Simulation summary

According to r2SCAN, hexagonal HgTe (P6422) (remark: without LO-TO splitting) has a highest phonon wavenumber at q = 0 (without LO–TO splitting) of 143 1/cm. Experimentally, HgTe (zinc blende, F-43m) has a highest zone-centre phonon of 116 cm⁻¹ (film, 1.5 K, resonant Raman scattering).

According to r2SCAN, CV2 (P-3m1) (remark: without LO-TO splitting) has a highest phonon wavenumber at q = 0 (without LO–TO splitting) of 685 1/cm.

At the PBE level, cubic In4ZnMgO8 (F-43m) (remark: without LO-TO splitting) shows a highest phonon wavenumber at q = 0 (without LO–TO splitting) of 560 1/cm.

At the PBE level, orthorhombic SnGeO4 (Cmmm) (uniaxially strained by +0.75% along [010]) (remark: without LO-TO splitting) shows a highest phonon wavenumber at q = 0 (without LO–TO splitting) of 736 1/cm.

According to MACE-MPA-0 (machine-learned potential), tetragonal Ni9PtFe2 (P4/mmm) (remark: without LO-TO splitting) has a highest phonon wavenumber at q = 0 (without LO–TO splitting) of 257 1/cm.

At the PBE level, stumpflite (PtSb) (biaxial ε_∥ = +1%, (11-20) plane) (remark: without LO-TO splitting) shows a highest phonon wavenumber at q = 0 (without LO–TO splitting) of 166 1/cm.

At the PBE level, trigonal Al2SbAs (P3m1) (at the lattice parameters of Ga2SbAs) (remark: without LO-TO splitting) shows a highest phonon wavenumber at q = 0 (without LO–TO splitting) of 342 1/cm.

At the PBEsol level, tetragonal Sn2GeSi5 (P-42m) (remark: without LO-TO splitting) shows a highest phonon wavenumber at q = 0 (without LO–TO splitting) of 434 1/cm.

According to MACE-MPA-0 (machine-learned potential), tetragonal Al4Ru3Ti7 (P4mm) (remark: without LO-TO splitting) has a highest phonon wavenumber at q = 0 (without LO–TO splitting) of 319 1/cm.

According to PET-MAD-S 1.6 (machine-learned potential), Pb2SbI (P4/mmm) (remark: without LO-TO splitting) has a highest phonon wavenumber at q = 0 (without LO–TO splitting) of 101 1/cm.

According to MACE-MPA-0 (machine-learned potential), tetragonal Nb2BaO6 (P4/mmm) (remark: without LO-TO splitting) has a highest phonon wavenumber at q = 0 (without LO–TO splitting) of 821 1/cm.

At the SevenNet-0 (machine-learned potential) level, ScGaN2 (P4/mmm) (at 6 GPa) (remark: without LO-TO splitting) shows a highest phonon wavenumber at q = 0 (without LO–TO splitting) of 620 1/cm.

According to PET-MAD-S 1.6 (machine-learned potential), orthorhombic MoTi (Cmmm) (shear strain of +1.2% between the [100] and [010] directions) (remark: without LO-TO splitting) has a highest phonon wavenumber at q = 0 (without LO–TO splitting) of 235 1/cm.

According to GFN1-xTB (tight binding), hexagonal SiC (P-6m2) (uniaxially strained by +1% along [1-100]) (remark: without LO-TO splitting) has a highest phonon wavenumber at q = 0 (without LO–TO splitting) of 876 1/cm. Experimentally, unstrained SiC (3-layer polytype, F-43m) has a highest zone-centre phonon of 795 cm⁻¹ (Raman).

According to PBEsol, zinc-blende CuCl (F-43m) (+1.5% biaxial strain in the (110) plane, other dimensions held) (remark: without LO-TO splitting) has a highest phonon wavenumber at q = 0 (without LO–TO splitting) of 171 1/cm. When unstrained CuCl (F-43m) is measured, the highest zone-centre phonon is 166 cm⁻¹ (4.2 K, inelastic neutron scattering).

According to PBE, rhombohedral SiGe (R3m) (ε_biax = +1% in the (0001) plane, all other strains zero) (remark: without LO-TO splitting) has a highest phonon wavenumber at q = 0 (without LO–TO splitting) of 436 1/cm. As measured, Si0.5Ge0.5 (diamond-type random alloy, Fd-3m) has a highest zone-centre phonon of 490 cm⁻¹ (film, 300 K, Raman scattering).

According to PBE, trigonal Mg2SrAs2 (P-3m1) (remark: without LO-TO splitting) has a highest phonon wavenumber at q = 0 (without LO–TO splitting) of 262 1/cm.

At the PBE level, orthorhombic GaIn3Sb4 (Pmm2) (remark: without LO-TO splitting) shows a highest phonon wavenumber at q = 0 (without LO–TO splitting) of 193 1/cm.

According to PET-OMAD-S (machine-learned potential), anti-Ruddlesden–Popper Ca4As2O (I4/mmm) (remark: without LO-TO splitting) has a highest phonon wavenumber at q = 0 (without LO–TO splitting) of 428 1/cm.

According to PBEsol, AsAlNSb (R3m) (remark: without LO-TO splitting) has a highest phonon wavenumber at q = 0 (without LO–TO splitting) of 678 1/cm.

At the r2SCAN level, WC-type HfS (remark: without LO-TO splitting) shows a highest phonon wavenumber at q = 0 (without LO–TO splitting) of 318 1/cm.

According to rVV10, rhombohedral Cu2ReCl6 (R-3) (remark: not the ground state; without LO-TO splitting) has a highest phonon wavenumber at q = 0 (without LO–TO splitting) of 322 1/cm.

According to PET-OMat-S (machine-learned potential), FePt3B4 (Pm) (remark: without LO-TO splitting) has a highest phonon wavenumber at q = 0 (without LO–TO splitting) of 788 1/cm.

According to SevenNet-0+D3(BJ) (machine-learned potential), monoclinic Bi2RbKF8 (P2/m) (remark: without LO-TO splitting) has a highest phonon wavenumber at q = 0 (without LO–TO splitting) of 420 1/cm.